* orthorhombic silicon disulfide: PBEsol+D3(BJ) (remark: doubtful: it relaxed to a cell whose proportions differ from the given one's by over 8%) cell volume per atom 21.9 Å3/atom [experiment: volume 24.96 Å³/atom (diffraction)]
* MgZnIn4O8 (space group F-43m, no. 216): SevenNet-0 (machine-learned potential) lowest q = 0 optical phonon frequency ν_opt (minus sign if imaginary) 70.51 cm^-1
* Sc4HfZrO10 (space group Amm2, no. 38), ε_biax = -1.5% in the (001) plane, all other strains zero: PBEsol mean NN distance 2.018 angstrom, minimum distance from Sc to its nearest neighbors 1.998 angstrom, maximum distance from Sc to its first-shell neighbors 2.248 angstrom
* Cd2STe (space group P3m1, no. 156), P3m1 ordering, 38% unlike pairs: r2SCAN cell volume per atom 30.1 Å3/atom
* BiSb3SeTe5 (space group Cm, no. 8): SevenNet-0+D3(BJ) (machine-learned potential) (remark: without LO-TO splitting) maximum zone-center phonon frequency (no LO-TO splitting) 167 cm^-1
* CdHg3S4 (space group P3m1, no. 156): PET-MAD-S 1.6 (machine-learned potential) (remark: without LO-TO splitting) maximum zone-center phonon frequency (no LO-TO splitting) 286 cm^-1
* monoclinic hafnia, ε_biax = -0.5% in the (100) plane: PBE maximum distance from Hf to its first-shell neighbors 2.256 angstrom, strain perpendicular to the (100) plane 0.372 %
* Ni2AgIn3 (space group Cmmm, no. 65): LDA calculated band gap Eg 0.00 eV
* Zn4HfSnO8 (space group P2/m, no. 10): SCAN electron effective mass 0.27 m_e
* HfRuWN3 (space group I4mm, no. 107): PBEsol cell volume per atom 10.7 Å3/atom
* NiCo3 (space group Pm-3m): LDA N(E) within ~0.2 eV of EF 1.058 states/eV per atom, ⟨vF⟩ 2.962 10⁵ m/s, spin polarization near EF -71.21 %, largest single-site spin moment (m_max) 1.665 μ_B
* CsCl-type LaMg, ε_biax = -0.5% in the (110) plane: PBE cell volume per atom 30.9 Å3/atom [experiment: unstrained LaMg (Pm-3m): volume 31.29 Å³/atom (diffraction)]